| Compound | Space group | Case | experimental value | Theory | Remark | Result |
|---|---|---|---|---|---|---|
| TiPtSi2 | Pmn21 | - | - | PET-OMat-S (machine-learned potential) | - | bulk modulus B0 146 GPa |
| VBiSi2S2 | P4mm | - | - | SevenNet-l3i5 (machine-learned potential) | - | cell volume per atom 17.7 A^3/atom |
| Ti2N2O | Cmc21 | in the unit cell of Ge2N2O | - | DFT-PBE | - | avg. NN distance at the Ti site (4 neighbors) 1.874 Å |
| Tl2O | - | sheet, -1.5% biaxial strain in its plane | - | PBE+SOC | - | VBM depth below vacuum 4.62 eV |
| AlGaInN3 | Imm2 | - | - | DFT-PBE | - | cell volume per atom 12.7 A^3/atom |
| HfSeTe | - | two-dimensional structure | - | DFT-PBE | doubtful: the gap is so narrow that the bands may be crossed or inverted | calculated minimum direct band gap 0.829 eV |
| GeSi3 | C2/m | 1 GPa | Si0.75Ge0.25 (diamond-type random alloy, Fd-3m): highest zone-centre phonon = 502 cm⁻¹ (film, 300 K, Raman scattering) | DFT-r2SCAN | without LO-TO splitting | highest Γ-point phonon frequency 514 cm^-1 |
| Ta4N | Pm-3m | - | - | AM05 | - | near-Fermi-level density of states (DOS, window half-width ≈ 0.2 eV) 0.670 states/eV per atom |
| NiCuSe2 | P3m1 | - | - | DFT (LDA) | doubtful: it includes the strain energy of another functional's geometry | formation energy per atom -0.09 eV/atom |
| Zn3S2Se | I-4m2 | - | - | HSE06@PBE | - | calculated band gap 2.93 eV |
| CrP | P63/mmc | - | CrP (Pnma): formation enthalpy = -124.2 kJ/mol (298.15 K, chemical vapour transport equilibria) | optB88-vdW | doubtful: it includes the strain energy of another functional's geometry | formation energy per atom -0.47 eV/atom |
| SnCuAg2 | P21/m | -2.25% isotropic strain within the (010) plane | - | DFT-r2SCAN | - | cell volume per atom 17.0 A^3/atom |
| WHfO5 | Pmn21 | -1% [100] uniaxial strain | - | RPBE | - | strain energy 1.006 meV per atom; uniaxial stress (+ tensile, − compressive) -2.199 GPa |
| SnGe | C2/m | +2.25% isotropic strain within the (001) plane | - | PET-OMAD-S (machine-learned potential) | - | lowest optical-branch frequency at the BZ center (negative for an imaginary mode) 39.49 cm^-1 |
| MoSeTe | R3m | -1.2% isotropic strain within the (0001) plane | - | DFT (LDA) | - | strain energy 3.836 meV per atom; half-trace of the in-plane stress tensor (compression negative) -2.372 GPa |
| CsLuC2O6 | C2/c | - | - | r²SCAN+D4 | doubtful | direction-averaged hole mass mh (harmonic mean) 2.939 m_0 |
| zinc blende SiSn | - | - | - | DFT-PBEsol | - | direction-averaged hole mass mh (harmonic mean) 0.085 m_0; polycrystalline shear modulus in the Voigt-Reuss-Hill approximation 38.35 GPa; Hill-averaged Young's modulus 95.31 GPa; stiffness matrix element C11 98.37 GPa; stiffness matrix element C12 43.38 GPa |
| CdAgLi2 | F-43m | - | - | PET-OMat-S (machine-learned potential) | without LO-TO splitting | highest Γ-point phonon frequency 329 cm^-1 |
| WC-type TaN | - | +0.8% [1-100] uniaxial strain | - | DFT-PBEsol | - | near-Fermi-level density of states (DOS, window half-width ≈ 0.2 eV) 0.034 states/eV per atom; strain energy 1.179 meV per atom; uniaxial stress (+ tensile, − compressive) 4.567 GPa |
| Mn2Sb2Te5 | P-3m1 | spins ferromagnetic | - | rev-vdW-DF2 | - | near-Fermi-level density of states (DOS, window half-width ≈ 0.2 eV) 0.278 states/eV per atom; spin polarization ratio near the Fermi energy 12.85 %; maximum site-projected spin moment 4.128 Bohr magnetons |
| MgMnO2 | C2/m | - | - | DFT-PBE | - | cell volume per atom 10.3 A^3/atom |
| Pb3CdS2Te2 | Cmm2 | - | - | SevenNet-0 (machine-learned potential) | - | cell volume per atom 30.5 A^3/atom |
| Cs2LiMnC6N6 | Fm-3m | -3% uniaxial strain along [110], other dimensions held | - | DFT-PBE | - | calculated band gap 0.00 eV |
| wurtzite MgTe | P63mc | - | - | DFT-PBE | - | stiffness matrix element C33 59.63 GPa; stiffness matrix element C44 11.74 GPa; νH 0.355; speed of sound (longitudinal, polycrystalline) 3.799 km s⁻¹; shear sound speed (polycrystalline) 1.802 km s⁻¹; ΘD (elastic) 185.2 K |